1. Pt2Ga3 in P-3m1, #164: DFT (PBEsol) V/N 16.3 Å^3/atom [experiment: volume = 15.95 Å³/atom (diffraction)]
2. Cu2WS4, sheet, +1% uniaxial strain in its plane, at right angles to a shortest lattice vector: hybrid DFT (HSE06) calculated electronic band gap 2.56 eV
3. InS, isolated sheet, in-plane strain: +0.75%, biaxial: MS2 conduction band minimum below the vacuum level 4.33 eV
4. Ca4Ag2PbBi in R-3m: PET-OMAD-S (machine-learned potential) elastic stiffness constant C44 19.90 GPa